Relaxed structures from a DFT study of Si on Ba's site in BaTiO3 (R3m)

They can include metastable forms and reference structures, such as a clean host or a free molecule. Learned potentials proposed many of the starting structures, and made any amorphous part.

A periodic cell (Ba11O36SiTi12, charge +2), relaxed in r2SCAN with forces of up to 0.25 eV/Å left:
60
Lattice="-5.6797 6.5584 -4.6628 2.8399 8.198 4.6628 5.6797 6.5584 -4.6628" pbc="T T T"
O -2.874 9.791 -6.858
Ba 0.007 9.85 -6.904
O -1.433 12.302 -6.917
O 1.421 12.294 -6.882
O 2.923 9.766 -6.819
O 0.026 14.789 -6.815
Ti 0.05 13.123 -6.005
Ti -2.742 8.299 -5.734
O 4.776 8.091 -4.836
Ba -0.004 6.556 -4.651
Ba -2.815 11.487 -4.666
O -2.837 6.527 -4.557
O -1.372 8.993 -4.595
O 1.585 8.966 -4.595
O 0.007 11.432 -4.582
Ba 2.836 11.483 -4.644
O 1.453 13.945 -4.569
O 4.235 13.962 -4.56
Ba 0.012 16.385 -4.59
O 2.834 16.444 -4.617
O -4.096 9.105 -4.463
O -1.446 13.923 -4.496
O 1.369 18.73 -4.497
Ti 2.921 4.974 -3.534
Ti 2.811 14.647 -3.507
Ti 5.947 9.842 -3.44
Ti -0.029 10.019 -3.388
Ba 0.001 3.393 -2.353
Ba 2.919 8.162 -2.446
O 1.388 5.749 -2.28
Ba -2.811 8.211 -2.272
O 4.174 10.63 -2.311
O 1.377 10.669 -2.286
O -1.441 10.758 -2.295
O 7.105 10.753 -2.264
O 2.825 13.129 -2.28
Ba 5.667 13.076 -2.33
O 4.258 15.597 -2.266
O -1.421 5.774 -2.247
O 0.007 8.179 -2.226
Ba -0.046 13.187 -2.249
O 1.323 15.586 -2.249
Ti -0.005 6.582 -1.286
Ti 2.926 11.487 -1.209
Ti 5.548 16.394 -1.208
Ti -2.836 11.505 -0.884
O 1.444 7.286 0.048
O 2.82 9.79 -0.03
Ba -0.017 9.865 0.029
O 4.221 12.214 0.013
O 5.613 14.582 0.009
O -0.069 4.732 0.077
O -1.407 12.212 0.141
O 1.36 12.323 0.084
Ti 2.785 8.215 0.866
Ti 0 13.196 1.089
O 1.414 8.96 2.24
O 3.965 9.119 2.682
O 2.707 7.017 3.023
Si 2.556 8.636 3.425

A periodic cell (Ba11O36SiTi12), relaxed in r2SCAN with forces of up to 0.20 eV/Å left:
60
Lattice="-5.6797 6.5584 -4.6628 2.8399 8.198 4.6628 5.6797 6.5584 -4.6628" pbc="T T T"
O -2.816 9.854 -6.967
Ba -0.058 9.87 -7.007
O 1.43 17.179 -6.972
O 2.851 9.809 -6.939
O -1.393 12.28 -6.874
O 1.464 12.272 -6.908
O 0.033 14.755 -6.875
Ti 0.025 13.1 -6.025
Ti 2.662 8.286 -5.885
Si 4.832 7.024 -4.981
Ba -2.821 11.488 -4.656
O 1.443 18.754 -4.662
Ba -0.011 6.54 -4.647
O -2.774 6.551 -4.625
O 3.111 6.563 -4.625
O 4.392 8.783 -4.627
O -1.347 9.012 -4.597
O 1.487 8.977 -4.62
O -4.186 9.063 -4.613
O 0.043 11.424 -4.585
Ba 2.845 11.483 -4.644
O 1.465 13.921 -4.586
O 4.293 13.899 -4.616
O -1.441 13.957 -4.578
O 2.872 16.325 -4.591
Ti 2.75 14.781 -3.55
Ti 5.806 9.833 -3.515
Ti -0.102 9.892 -3.512
Ti 2.778 4.849 -3.425
Ba -0.015 3.273 -2.325
O -1.365 5.744 -2.255
O 1.484 5.732 -2.327
Ba -2.846 8.186 -2.33
Ba 2.856 8.189 -2.304
O -1.363 10.604 -2.307
O 4.232 10.642 -2.266
O -2.817 13.024 -2.314
Ba -0.017 13.114 -2.337
Ba 5.669 13.11 -2.306
O -1.334 15.602 -2.3
O 1.441 15.57 -2.284
O 4.301 15.559 -2.272
O 0.044 8.135 -2.246
O 1.465 10.651 -2.244
O 2.852 13.072 -2.246
Ti 2.831 11.462 -1.25
Ti -0.088 6.597 -1.193
Ti -0.098 16.293 -1.159
Ti -2.896 11.624 -1.123
Ba 0 9.828 -0.004
Ba 5.671 9.831 0.011
O -1.377 12.244 0.041
O -0.001 4.824 0.07
O 1.446 7.387 0.112
O 2.823 9.815 0.123
O 1.381 12.321 0.085
O 4.32 12.346 0.068
Ti -0.074 13.134 1.048
Ti 2.863 8.168 1.094
O 1.528 8.951 2.608

A periodic cell (Ba11O36SiTi12, charge -1, atomic moments summing to 0.9 μB), relaxed in r2SCAN with forces of up to 0.20 eV/Å left:
60
Lattice="-5.6797 6.5584 -4.6628 2.8399 8.198 4.6628 5.6797 6.5584 -4.6628" pbc="T T T"
O -2.825 9.853 -6.966
Ba -0.046 9.87 -7
O 1.429 17.194 -6.96
O 2.857 9.801 -6.932
O -1.398 12.27 -6.88
O 1.469 12.269 -6.91
O 0.037 14.753 -6.873
Ti 0.023 13.096 -5.995
Ti 2.664 8.285 -5.878
Si 4.831 7.029 -4.983
Ba -2.839 11.479 -4.654
O -2.775 6.543 -4.612
Ba -0.013 6.538 -4.641
O 3.101 6.571 -4.634
O 4.387 8.781 -4.632
O -1.357 9.009 -4.611
O 1.479 8.982 -4.619
O -4.187 9.059 -4.606
O 0.038 11.428 -4.582
Ba 2.856 11.482 -4.641
O -1.434 13.944 -4.591
O 1.465 13.916 -4.595
O 4.301 13.903 -4.624
O 2.87 16.34 -4.606
O 1.436 18.761 -4.647
Ti 5.794 9.826 -3.489
Ti -0.102 9.876 -3.501
Ti 2.745 14.787 -3.533
Ti 2.794 4.849 -3.428
Ba -0.004 3.282 -2.322
O -1.372 5.737 -2.276
O 1.476 5.748 -2.327
Ba -2.85 8.184 -2.327
O 0.032 8.155 -2.264
Ba 2.853 8.188 -2.3
O -1.374 10.615 -2.304
O 1.46 10.648 -2.256
O 4.234 10.637 -2.269
O -2.813 13.026 -2.321
Ba -0.019 13.125 -2.318
O 2.855 13.073 -2.263
Ba 5.668 13.101 -2.318
O -1.339 15.588 -2.317
O 1.472 15.556 -2.308
O 4.306 15.557 -2.274
Ti -0.076 6.573 -1.181
Ti 2.818 11.474 -1.231
Ti -2.889 11.614 -1.119
Ti -0.108 16.324 -1.143
Ba -0.003 9.828 0.001
Ba 5.665 9.829 0.016
O -1.376 12.238 0.041
O -0.005 4.853 0.05
O 1.448 7.39 0.103
O 2.826 9.808 0.115
O 1.416 12.3 0.059
O 4.318 12.341 0.056
Ti 2.882 8.168 1.109
Ti -0.073 13.153 1.064
O 1.532 8.948 2.605

A periodic cell (Ba11O36SiTi12, charge +1, atomic moments summing to 0.6 μB), relaxed in r2SCAN with forces of up to 0.17 eV/Å left:
60
Lattice="-5.6797 6.5584 -4.6628 2.8399 8.198 4.6628 5.6797 6.5584 -4.6628" pbc="T T T"
O -2.816 9.849 -6.968
Ba -0.066 9.874 -7.005
O 1.427 17.18 -6.971
O 2.854 9.816 -6.944
O -1.375 12.281 -6.906
O 1.464 12.272 -6.923
O 0.037 14.73 -6.903
Ti 0.032 13.093 -6.022
Ti 2.586 8.335 -5.916
Si 4.684 7.115 -5.043
O 1.458 18.777 -4.656
Ba -0.014 6.535 -4.64
O 3.153 6.548 -4.628
O -2.781 6.553 -4.621
O 4.414 8.734 -4.633
O -4.192 9.034 -4.611
O -1.35 9.012 -4.598
O 1.483 8.978 -4.621
O 0.04 11.42 -4.589
Ba -2.824 11.49 -4.647
Ba 2.841 11.497 -4.636
O -1.428 13.948 -4.586
O 1.469 13.917 -4.594
O 2.87 16.33 -4.589
Ti -0.118 9.9 -3.505
Ti 5.829 9.858 -3.466
Ti 2.733 14.789 -3.546
Ti 2.769 4.823 -3.406
Ba -0.002 3.287 -2.331
O -1.364 5.739 -2.26
O 1.494 5.727 -2.334
Ba -2.834 8.192 -2.315
Ba 2.848 8.188 -2.287
O -1.368 10.612 -2.3
O 4.242 10.625 -2.279
O -2.809 13.046 -2.284
Ba -0.005 13.11 -2.337
Ba 5.667 13.096 -2.32
O -1.347 15.591 -2.266
O 1.449 15.564 -2.291
O 4.3 15.554 -2.277
O 0.049 8.133 -2.247
O 1.469 10.645 -2.243
O 2.861 13.062 -2.248
Ti 2.83 11.462 -1.254
Ti -0.091 6.602 -1.187
Ti -2.871 11.64 -1.107
Ti -0.11 16.297 -1.136
O -1.373 7.331 0.039
Ba -0.003 9.83 -0.015
Ba 5.667 9.822 0.011
O -1.384 12.26 0.046
O -0.005 4.802 0.072
O 1.458 7.387 0.117
O 2.828 9.807 0.13
O 1.387 12.32 0.085
O 4.329 12.341 0.062
Ti -0.063 13.148 1.046
Ti 2.89 8.157 1.074
O 1.561 8.93 2.629

A periodic cell (Ba11O36SiTi12, charge +2), relaxed in r2SCAN with forces of up to 0.15 eV/Å left:
60
Lattice="-5.6797 6.5584 -4.6628 2.8399 8.198 4.6628 5.6797 6.5584 -4.6628" pbc="T T T"
O 2.765 9.892 -7.001
Ba 0.005 9.856 -6.95
O 1.391 12.327 -6.857
Ti 0.028 13.015 -5.911
Ti -2.758 8.315 -5.806
O -0.042 11.535 -4.656
Ba -0.004 6.561 -4.628
O 2.775 6.554 -4.616
O -1.503 8.984 -4.601
O 1.352 9.047 -4.583
O 4.217 9.055 -4.612
Ba 2.846 11.449 -4.625
Ba -2.83 11.483 -4.609
O 1.456 14.003 -4.595
O 4.221 14.006 -4.592
Ba -0.006 16.375 -4.61
O 2.848 16.483 -4.576
Ti 2.953 4.974 -3.526
Ti 5.646 9.632 -3.522
Ti 2.896 14.71 -3.52
Ti -2.764 4.86 -3.372
Ti 0.102 9.758 -3.42
Ba 0.195 13.011 -2.485
Ba 0.001 3.25 -2.257
O 4.2 5.74 -2.257
O -1.483 5.787 -2.338
Ba -2.881 8.182 -2.314
Ba 2.864 8.174 -2.317
O -0.045 8.267 -2.288
O 1.389 10.639 -2.299
O 2.857 13.123 -2.283
Ba 5.7 13.11 -2.282
O 2.749 3.244 -2.25
O 1.346 5.792 -2.243
O 5.645 8.251 -2.247
O 4.202 10.69 -2.223
O 7.101 10.75 -2.241
O -1.492 10.782 -2.218
O 1.292 15.578 -2.209
O 4.222 15.604 -2.247
O -1.637 15.419 -1.952
O -2.818 13.367 -1.934
Ti -2.903 11.356 -1.153
Ti 5.716 16.268 -1.16
Ti 0.039 6.469 -1.128
Ti 2.964 11.508 -1.142
Si -1.801 14.158 -0.821
O -0.068 5.005 0.009
Ba -0.015 9.865 0.019
O 1.278 12.381 0.045
O -1.626 12.691 0.011
O -0.443 14.753 -0.002
O 1.37 2.579 0.106
O 1.402 7.385 0.104
O 2.825 9.856 0.126
O 4.18 12.309 0.058
O 6.97 12.27 0.119
O 4.172 7.437 0.18
Ti 2.783 8.241 1.075
O 1.29 9.087 2.356

A periodic cell (Ba11O36SiTi12, charge +1, atomic moments summing to 0.6 μB), relaxed in r2SCAN with forces of up to 0.14 eV/Å left:
60
Lattice="-5.6797 6.5584 -4.6628 2.8399 8.198 4.6628 5.6797 6.5584 -4.6628" pbc="T T T"
O -2.829 9.846 -6.958
Ba -0.09 9.873 -6.977
O 1.421 17.189 -6.96
O 2.857 9.82 -6.943
O -1.388 12.285 -6.877
O 1.464 12.264 -6.928
O 0.032 14.716 -6.886
Ti -0.033 13.129 -5.962
Ti 2.587 8.346 -5.904
Ti -3.015 8.137 -5.75
Si 4.686 7.127 -5.028
O -2.782 6.535 -4.602
Ba -0.034 6.562 -4.624
O 3.156 6.554 -4.615
O 4.414 8.743 -4.624
O -4.183 9.003 -4.631
O -1.367 9.013 -4.587
O 1.477 8.988 -4.618
O 0.033 11.425 -4.574
Ba -2.852 11.478 -4.624
Ba 2.826 11.512 -4.605
O -1.422 13.933 -4.591
O 1.459 13.916 -4.591
O 2.87 16.342 -4.586
O 1.455 18.785 -4.638
Ti -2.996 5.014 -3.529
Ti -0.135 9.903 -3.49
Ti 2.705 14.808 -3.515
Ti 2.759 4.83 -3.392
Ti 5.722 9.927 -3.387
Ba -0.023 3.292 -2.307
O -1.383 5.735 -2.272
O 1.493 5.731 -2.335
Ba -2.864 8.219 -2.289
Ba 2.822 8.207 -2.281
O -1.373 10.623 -2.286
O 4.306 10.582 -2.335
O -2.814 13.044 -2.276
Ba -0.03 13.135 -2.305
O 2.874 13.058 -2.25
Ba 5.652 13.114 -2.299
O 1.476 15.542 -2.305
O -1.351 15.582 -2.275
O 4.306 15.56 -2.271
O 0.039 8.138 -2.243
O 1.473 10.648 -2.243
Ti -0.12 6.605 -1.168
Ti 2.72 11.536 -1.157
Ti -2.882 11.643 -1.084
O -1.364 7.328 0.033
Ba -0.019 9.834 0.001
Ba 5.657 9.839 0.039
O 1.454 12.281 0.034
O 0.009 4.816 0.057
O 1.461 7.392 0.128
O 2.842 9.795 0.131
O -1.379 12.265 0.065
O 4.329 12.341 0.063
Ti 2.884 8.165 1.095
O 1.564 8.932 2.639

A periodic cell (Ba11O36SiTi12, charge +1, atomic moments summing to 0.6 μB), relaxed in r2SCAN with forces of up to 0.15 eV/Å left:
60
Lattice="-5.6797 6.5584 -4.6628 2.8399 8.198 4.6628 5.6797 6.5584 -4.6628" pbc="T T T"
Si 0.745 13.247 -8.427
O 0.176 14.486 -7.401
O 1.227 12.264 -7.134
Ba 0.008 9.808 -6.973
O 2.804 9.869 -6.991
Ti -2.808 8.316 -5.844
Ti 2.982 8.135 -5.722
Ti -0.041 13.073 -5.621
O -1.519 8.985 -4.655
O 4.167 9.06 -4.703
O -0.033 11.497 -4.655
O 1.343 13.906 -4.725
Ba 0.008 6.568 -4.645
O 2.769 6.575 -4.645
O 1.357 9.042 -4.623
Ba -2.819 11.511 -4.631
Ba 2.843 11.501 -4.632
O 4.201 13.968 -4.609
Ba 0.025 16.423 -4.649
O 2.779 16.357 -4.564
O -3.396 6.729 -4.475
Ti 5.788 9.902 -3.602
Ti 3.012 4.968 -3.53
Ti 2.949 14.806 -3.481
Ti -2.743 4.8 -3.413
Ti 0.102 9.799 -3.425
O -1.547 5.765 -2.359
O 6.993 10.597 -2.373
O 4.168 5.703 -2.317
O 1.335 5.76 -2.299
O -0.022 8.224 -2.321
Ba 2.893 8.191 -2.322
O 1.349 10.645 -2.341
O 4.215 10.599 -2.297
O -1.483 10.694 -2.274
O 2.807 13.054 -2.305
Ba 5.724 13.139 -2.312
O 4.198 15.55 -2.314
Ba -2.738 8.307 -2.227
Ba -0.014 13.167 -2.249
O 1.305 15.535 -2.201
Ti 2.967 11.503 -1.197
Ti -2.743 11.646 -1.152
Ti 0.114 6.57 -1.15
O 1.362 2.636 -0.098
O 4.274 7.409 -0.061
O -0.076 4.948 0.004
O 1.351 7.353 -0.027
O 2.777 9.81 0.034
Ba 0.021 9.855 0.013
O -1.462 12.265 -0.004
O 4.203 12.274 -0.029
O 7.04 12.288 0.008
O 1.337 12.386 0.023
Ti 2.855 8.326 1.288
O 2.821 6.535 2.304
O 1.366 9.039 2.324
O 4.207 9.038 2.259
Ba 2.88 11.498 2.309
O 5.672 11.467 2.315

A periodic cell (Ba11O36SiTi12), relaxed in r2SCAN:
60
Lattice="-5.6797 6.5584 -4.6628 2.8399 8.198 4.6628 5.6797 6.5584 -4.6628" pbc="T T T"
Ba -0.042 9.878 -6.953
O 2.892 9.829 -6.919
O -2.79 9.87 -6.945
O 1.502 12.273 -6.898
O 1.452 17.201 -6.939
O -1.374 12.298 -6.835
O 0.055 14.751 -6.839
Ti -0.039 13.164 -5.908
Ti 2.692 8.316 -5.843
Ti -2.982 8.154 -5.722
Si 4.866 7.054 -4.946
O -2.739 6.553 -4.586
Ba 0.006 6.572 -4.604
O 3.146 6.59 -4.617
O 4.42 8.791 -4.617
O -1.329 9.026 -4.565
O 1.509 8.997 -4.602
O -4.141 9.05 -4.614
O 0.064 11.439 -4.556
Ba -2.83 11.493 -4.603
Ba 2.85 11.507 -4.587
O -1.381 13.944 -4.576
O 1.499 13.931 -4.563
Ba 0.013 16.415 -4.604
O 2.903 16.352 -4.566
O 1.472 18.779 -4.62
Ti -2.988 5.023 -3.493
Ti -0.089 9.912 -3.472
Ti 2.746 14.822 -3.481
Ti 2.797 4.869 -3.392
Ti 5.725 9.925 -3.395
Ba 0.001 3.303 -2.282
O 1.518 5.749 -2.318
Ba -2.853 8.236 -2.28
Ba 2.851 8.218 -2.276
O -1.338 10.628 -2.27
O 4.332 10.599 -2.317
O -2.78 13.041 -2.282
Ba -0.007 13.142 -2.286
Ba 5.695 13.13 -2.276
O -1.297 15.609 -2.28
O 1.513 15.556 -2.276
O -1.353 5.758 -2.249
O 0.066 8.159 -2.232
O 1.503 10.66 -2.224
O 2.908 13.078 -2.235
O 4.348 15.573 -2.244
Ti -0.087 6.62 -1.153
Ti -2.866 11.646 -1.078
Ti 2.75 11.551 -1.136
O -1.332 7.343 0.047
Ba 0.01 9.849 0.035
O 1.493 12.289 0.045
O 0.036 4.845 0.072
O 1.492 7.41 0.142
O 2.878 9.812 0.14
O -1.343 12.266 0.085
O 4.356 12.352 0.078
Ti 2.875 8.202 1.149
O 1.594 8.957 2.616

A periodic cell (Ba25O78SiTi26, charge +2), relaxed in r2SCAN:
130
Lattice="-2.8399 11.4772 -4.6628 -8.5196 -1.6396 -9.3255 -5.6797 6.5584 9.3255" pbc="T T T"
O -9.935 4.128 -11.564
O -9.896 9.01 -11.523
Ti -11.323 9.817 -10.657
Ba -8.505 8.197 -9.287
O -8.59 3.047 -9.212
O -9.925 5.724 -9.2
O -11.33 8.155 -9.22
O -12.802 10.686 -9.207
O -9.879 10.663 -9.21
O -7.08 10.669 -9.215
O -14.188 13.099 -9.214
Ti -11.316 6.57 -8.22
Ti -8.543 11.467 -8.231
Ti -8.256 1.56 -8.13
Ba -8.506 4.885 -6.974
Ba -11.334 9.843 -6.991
Ba -5.696 9.812 -6.963
O -9.993 2.39 -6.927
O -7.085 2.458 -6.896
O -11.349 4.872 -6.855
O -5.652 4.892 -6.853
O -12.805 7.42 -6.903
O -9.917 7.383 -6.877
O -7.119 7.377 -6.887
O -8.501 9.811 -6.882
O -12.759 12.323 -6.882
O -9.955 12.31 -6.887
O -8.458 0.007 -6.814
Ti -11.306 3.222 -5.912
Ti -8.489 8.195 -5.879
Ti -11.381 13.13 -5.883
Ti -5.606 3.305 -5.847
Ba -8.499 1.636 -4.62
O -5.663 1.614 -4.555
O -9.902 4.082 -4.56
O -8.526 6.513 -4.551
Ba -5.696 6.549 -4.627
Ba -11.315 6.565 -4.646
O -12.764 9.026 -4.571
O -7.092 8.996 -4.553
O -5.737 11.387 -4.642
Ba -14.177 11.506 -4.643
Ba -8.54 11.456 -4.634
O -7.121 4.1 -4.542
O -4.231 4.095 -4.54
O -4.328 8.916 -4.466
O -9.968 9.027 -4.549
O -11.357 11.442 -4.549
O -15.556 13.879 -4.493
O -12.769 13.947 -4.547
O -9.84 13.935 -4.544
Ti -8.522 4.899 -3.568
Ti -11.34 9.843 -3.565
Ti -5.633 9.849 -3.592
Ti -14.256 14.811 -3.587
Ti -2.808 4.904 -3.497
Ba -11.382 3.313 -2.252
Ba -5.706 3.294 -2.294
Ba -8.487 8.2 -2.323
Ba -2.837 8.225 -2.286
Ba -14.163 8.318 -2.332
Ba -11.358 13.115 -2.321
Ba -5.605 13.062 -2.333
O -4.224 0.861 -2.235
O -8.519 3.258 -2.207
O -2.763 3.253 -2.172
O -10.044 5.743 -2.235
O -7.082 5.749 -2.203
O -4.268 5.74 -2.231
O -11.365 8.155 -2.22
O -5.686 8.158 -2.183
O -12.8 10.67 -2.208
O -9.903 10.673 -2.219
O -7.11 10.676 -2.218
O -4.239 10.67 -2.219
O -14.175 13.077 -2.183
O -8.481 13.089 -2.219
O -12.722 15.59 -2.21
O -13.053 5.852 -1.949
Ti -2.982 1.628 -1.169
Ti -5.664 6.567 -1.244
Ti -14.186 11.525 -1.234
Ti -8.477 11.482 -1.242
Ti -11.244 6.649 -1.094
O -0.824 1.582 -0.11
Ba -8.507 4.909 0.016
Ba -2.829 4.958 0.041
Ba -5.641 9.848 0.004
Ba -11.303 9.892 0.021
Ba -8.496 14.707 0.025
O -4.095 2.443 0.103
O -11.318 4.895 0.108
O -5.641 4.856 0.119
O -9.877 7.367 0.071
O -7.095 7.385 0.133
O -4.201 7.376 0.117
O -8.5 9.805 0.117
O -12.751 12.272 0.129
O -9.949 12.328 0.14
O -7.065 12.318 0.119
O -11.353 14.714 0.101
O -12.563 7.474 0.2
Ti -8.425 8.242 1.127
Ti -11.354 13.129 1.1
Ti -5.64 13.133 1.077
Ti -5.732 3.325 1.193
Ba -5.638 6.561 2.292
O -7.076 4.083 2.405
Ba -11.296 6.525 2.385
O -9.96 9.031 2.447
O -7.09 9.043 2.423
Ba -8.498 11.527 2.359
O -5.694 11.487 2.45
O -4.235 4.102 2.459
O -8.485 6.518 2.458
O -9.887 14.082 2.461
O -7.192 14.122 2.463
O -8.651 16.871 3.07
Ti -8.549 4.92 3.438
Ti -5.635 9.885 3.406
Ti -8.534 14.722 3.633
O -7.04 5.685 4.749
Ba -8.528 8.217 4.677
O -5.661 8.182 4.693
O -8.519 13.128 4.748
O -7.137 10.691 4.785
O -4.267 5.735 4.87
Ti -5.703 6.598 5.572
O -7.092 7.366 6.966
Si -5.942 7.015 8.143

A periodic cell (Ba25O78SiTi26), relaxed in r2SCAN with forces of up to 0.11 eV/Å left:
130
Lattice="-2.8399 11.4772 -4.6628 -8.5196 -1.6396 -9.3255 -5.6797 6.5584 9.3255" pbc="T T T"
O -9.939 4.09 -11.539
O -9.914 8.995 -11.531
Ti -11.359 9.827 -10.662
Ba -8.526 8.183 -9.307
O -8.563 3.175 -9.203
O -9.965 5.726 -9.207
O -11.354 8.147 -9.205
O -12.826 10.678 -9.201
O -9.913 10.657 -9.213
O -7.116 10.66 -9.223
O -14.215 13.101 -9.211
Ti -8.394 1.618 -8.183
Ti -11.365 6.558 -8.235
Ti -8.568 11.461 -8.232
Ba -8.522 4.902 -6.976
Ba -11.375 9.836 -6.987
Ba -5.692 9.828 -6.965
O -9.995 2.444 -6.896
O -7.102 2.442 -6.897
O -11.367 4.878 -6.88
O -5.694 4.866 -6.873
O -12.816 7.385 -6.872
O -9.919 7.386 -6.881
O -7.134 7.389 -6.873
O -8.527 9.81 -6.881
O -12.77 12.312 -6.878
O -9.973 12.309 -6.88
O -8.508 -0.004 -6.834
Ti -11.356 3.258 -5.908
Ti -5.651 3.287 -5.863
Ti -8.539 8.189 -5.896
Ti -11.41 13.116 -5.873
Ba -11.369 6.557 -4.651
Ba -8.534 1.633 -4.628
O -9.93 4.111 -4.555
Ba -5.694 6.533 -4.649
O -9.966 9.03 -4.552
Ba -14.205 11.485 -4.64
Ba -8.558 11.463 -4.625
O -5.425 11.478 -4.576
O -15.59 13.892 -4.579
O -12.809 13.949 -4.55
O -5.693 1.601 -4.545
O -7.148 4.104 -4.546
O -4.268 4.088 -4.55
O -8.522 6.54 -4.548
O -4.307 8.942 -4.547
O -12.763 9.029 -4.546
O -7.052 9.088 -4.546
O -11.363 11.452 -4.548
O -9.902 13.96 -4.539
Ti -8.564 4.922 -3.556
Ti -2.831 4.943 -3.559
Ti -11.374 9.817 -3.551
Ti -14.312 14.813 -3.624
Ti -5.62 9.732 -3.521
Ba -11.394 3.29 -2.3
Ba -5.75 3.297 -2.312
O -12.724 5.775 -2.285
Ba -14.205 8.2 -2.301
Ba -8.534 8.194 -2.311
Ba -2.827 8.209 -2.332
Ba -11.4 13.119 -2.317
Ba -5.681 13.107 -2.286
O -4.246 0.817 -2.219
O -2.849 3.244 -2.216
O -8.535 3.256 -2.212
O -4.296 5.748 -2.209
O -9.958 5.755 -2.229
O -7.073 5.764 -2.206
O -11.357 8.181 -2.226
O -5.679 8.194 -2.232
O -4.261 10.634 -2.17
O -12.812 10.654 -2.211
O -9.918 10.679 -2.22
O -7.124 10.706 -2.235
O -14.215 13.057 -2.206
O -8.527 13.104 -2.228
O -12.734 15.607 -2.206
Ti -3.037 1.736 -1.189
Ti -11.428 6.527 -1.24
Ti -5.682 6.534 -1.209
Ti -14.205 11.489 -1.233
Ti -8.511 11.476 -1.242
Si -0.852 0.482 -0.298
Ba -8.548 4.922 0.018
Ba -2.841 4.929 0.039
Ba -5.68 9.843 0.033
Ba -11.341 9.851 0.011
Ba -8.531 14.751 0.03
O -1.299 2.219 0.087
O -4.24 2.439 0.096
O -11.312 4.899 0.081
O -5.674 4.893 0.112
O -12.734 7.436 0.106
O -9.888 7.405 0.126
O -7.11 7.397 0.119
O -4.241 7.379 0.109
O -8.513 9.822 0.111
O -12.771 12.291 0.122
O -9.976 12.315 0.115
O -7.092 12.316 0.109
O -11.365 14.726 0.11
Ti -8.52 8.204 1.093
Ti -11.349 13.126 1.105
Ti -5.698 13.123 1.099
Ti -5.771 3.322 1.182
Ba -11.371 6.538 2.325
O -7.09 4.105 2.425
O -4.248 4.105 2.435
Ba -5.686 6.573 2.368
Ba -8.524 11.499 2.352
O -9.942 13.937 2.441
O -7.138 13.94 2.448
O -8.531 16.327 2.384
O -8.512 6.53 2.457
O -9.971 9.024 2.461
O -7.086 9.035 2.461
O -5.69 11.446 2.454
Ti -5.695 9.841 3.438
Ti -8.526 14.826 3.425
Ti -8.577 4.948 3.46
Ba -8.527 8.196 4.687
O -7.096 5.774 4.813
O -4.308 5.757 4.773
O -5.719 8.172 4.814
O -7.138 10.662 4.784
O -8.534 13.057 4.788
Ti -5.667 6.544 5.776
O -7.035 7.33 7.326
